Simulation summary

Cu7Pb (space group Fm-3m) | DFT (PBEsol) (remark: without LO-TO splitting) | ω_max(Γ): 245 cm⁻¹
Sc3Rh2Pt (space group P4/mmm, #123) | DFT-LDA (remark: doubtful: the k-mesh, or the interpolation on it, may be too coarse) | volume: 16.2 A^3/atom
Cd2Hg3S5 (space group R3m), +2.4% uniaxial strain along [1-100], other dimensions held | HSE06 hybrid DFT | calculated smallest valence-to-conduction band gap at the same k-point: 0.864 eV | strain energy: 4.192 meV per atom | stress along the uniaxial loading direction (positive for tension): 2.138 GPa
Ga2S3 (space group I41md, #109) | PBEsol+D3 | orientationally averaged effective hole mass (harmonic average): 0.683 m₀
Zr4Ti3Al5V4 (space group I4mm, #107), with the lattice vectors of Zr4Ti3Mn5V4 | DFT (PBEsol) | average DOS within approximately ±0.4 eV of the Fermi level: 1.121 states/eV per atom
thortveitite-type In2Si2O7, (010) plane strained biaxially by -3% | DD-RSH-CAM | calculated smallest valence-to-conduction band gap at the same k-point: 6.671 eV
Sn5SiC4 (space group Cm, #8), at 16 GPa | r2SCAN meta-GGA | lattice constant a: 10.14 Å | length of lattice vector b: 3.341 Å | lattice constant c: 9.430 Å | theoretical density: 7.363 g/cm^3 | mean NN distance: 1.988 Å | smallest first-neighbour distance of silicon: 2.691 Å
ScPtCu2 (space group P4/mmm, #123) | r2SCAN meta-GGA | E_form: -0.52 eV/atom
Sc6SeTe8 (space group P3m1) | rev-vdW-DF2 | E_form: -1.25 eV/atom
Bi2Se3S (space group Cm, #8) | SevenNet-0+D3(BJ) (machine-learned potential) (remark: without LO-TO splitting) | ω_max(Γ): 240 cm⁻¹
trigonal Se (space group P3221) | DFT-LDA | volume: 23.1 A^3/atom; vs measured: volume 27.26 Å³/atom (diffraction)
Fe4Pt4Ni (space group I4/mmm, #139) | DFT (PBEsol) | net spin moment: 1.48 Bohr magnetons per atom
Mn2NiGe (space group P4/mmm, #123) | DFT (PBEsol) (remark: without LO-TO splitting) | ω_max(Γ): 301 cm⁻¹
Zr3Mn2Cu (space group Cmmm, #65) | DFT (PBEsol) | volume: 15.9 A^3/atom
Ba2CoO2Cl2 (space group I4/mmm) | r2SCAN+rVV10 | net spin moment: 0.41 Bohr magnetons per atom
Y2Mo2O7 (space group Fd-3m, #227), ε_[001] = +1.6%, uniaxial | SevenNet-l3i5 (machine-learned potential) | strain energy: 1.838 meV per atom | stress along the uniaxial loading direction (positive for tension): 2.898 GPa
MoIr3Co2 (space group P-6m2, #187), with the lattice vectors of MoCu3Co2 | LAK | average DOS within approximately ±0.2 eV of the Fermi level: 0.614 states/eV per atom | near-E_F spin polarization: -37.07 % | maximum site-projected spin moment: 2.019 μB
Hf3Zr2Se7Te3 (space group P3m1) | r2SCAN+D3(BJ) | lattice constant a: 3.818 Å | lattice constant c: 31.94 Å | theoretical density: 6.808 g/cm^3 | mean NN distance: 2.715 Å
Rb2LiCdF6 (space group Fm-3m), -1% biaxial strain in the (001) plane | r2SCAN meta-GGA | volume: 14.6 A^3/atom
RhCoRu2Ni2 (space group Cm, #8), at 16 GPa | MS-PBEl | net spin moment: 0.42 Bohr magnetons per atom
Lu6P2SbAs3 (space group Cm, #8) | r2SCAN meta-GGA | theoretical density: 8.765 g/cm^3 | mean NN distance: 2.807 Å | lattice constant a: 20.95 Å | length of lattice vector b: 4.009 Å | lattice constant c: 6.972 Å | ∠(a, c) of the conventional cell: 109.4 deg
Pd2GeSe6 (space group C2/m, #12) | r2SCAN+D3(BJ) | mean distance d_avg of the 3 nearest atoms from the Se site: 2.530 Å
Ti2FeGa (space group F-43m, #216), with the lattice vectors of Mn2FeGa | mBEEF (remark: doubtful) | net spin moment: 0.25 Bohr magnetons per atom
ZrPt2Se6 (space group C2/m), +2.4% biaxial strain in the (001) plane, other dimensions held | r2SCAN+D3(BJ) | CBM effective mass: 0.67 m₀
Rh2O3(II)-type Fe2O3 | HSE06 hybrid DFT | calculated VBM–CBM gap: 2.18 eV; vs measured: Fe2O3 (α): band gap 2.1 eV (approximate, n-type)
TiRuNi3In3 (space group Amm2, #38) | MACE-MPA-0 (machine-learned potential) | volume: 15.5 A^3/atom
AgBSi4N4 (space group P-43m, #215) | BLYP (remark: doubtful: the cell is unstable against strain in DFT) | elastic tensor component C11: 28.95 GPa | elastic tensor component C12: 28.08 GPa | elastic tensor component C44: -11.57 GPa
PbZrSi2O7 (space group C2, #5) | vdW-DF (remark: doubtful: it includes the strain energy of another functional's geometry) | E_form: -2.73 eV/atom
Mg2FeH6 (space group Fm-3m, #225) | r2SCAN meta-GGA (remark: without LO-TO splitting) | ω_max(Γ): 1984 cm⁻¹; vs measured: highest zone-centre phonon 1873 cm⁻¹ (Raman and inelastic neutron scattering)
Ti2MoGe6 (space group C222, #21), (001) plane strained biaxially by +0.5% | HSE06 hybrid DFT | calculated VBM–CBM gap: 0.00 eV
cubic Cs2AgBiBr6, +2.4% biaxial strain in (001), no Poisson relaxation | SCAN | orientationally averaged effective hole mass (harmonic average): 0.372 m₀ | strain energy: 6.529 meV per atom | mean in-plane stress (negative in compression): 1.212 GPa
Na2CdBr4 (space group Cmmm, #65), ε_[001] = -0.75%, uniaxial | Hartree-Fock | calculated VBM–CBM gap: 11.13 eV